Simulation summary

When Ba$_2$O$_6$PbTi (space group No. 123) is calculated with MACE-MPA-0 (machine-learned potential), the C$_{44}$ is 71.63 GPa, the VRH Poisson's ratio is 0.266, the polycrystalline longitudinal elastic wave velocity v$_l$ is 5.699 km/s, the transverse elastic wave velocity in the polycrystal is 3.219 km/s and the elastic-constant Debye temperature T$_D$ is 435.3 K.
When a 2D form of Bi$_2$PbSe$_4$ (+2% uniaxial strain in its plane, at right angles to a shortest lattice vector) is calculated with DFT-PBEsol, the conduction-band effective mass is 0.11 m₀.
When lithium zirconium nitride (space group No. 164) is calculated with MACE-MPA-0 (machine-learned potential), the V/N is 10 Å^3/atom.
We ran GFN1-xTB (tight binding) on ordered Si$_{0.1}$Ge$_{0.9}$ (space group No. 44) and found that its bulk modulus B$_0$ is 69 GPa.
We ran PBE+U on Ge$_2$KO$_9$V$_3$ (space group No. 194) and found that its V/N is 14 Å^3/atom.
When mohite (dicopper tin trisulfide) (-2.4% biaxial strain in the (001) plane) is calculated with SevenNet-0 (machine-learned potential), the V/N is 20 Å^3/atom. In the lab, unstrained Cu2SnS3 (Cc) shows a volume of 20.06 Å³/atom (293 K, diffraction).
When AgNaO (space group No. 139) is calculated with DFT (r2SCAN), the hole conductivity effective mass (directional harmonic mean) is 3.500 m₀.
When CN$_4$Ta$_4$V (space group No. 8) is calculated with DFT-PBE, the density of states N(E) averaged over approximately E$_F$ ± 0.2 eV is 0.403 states/eV per atom.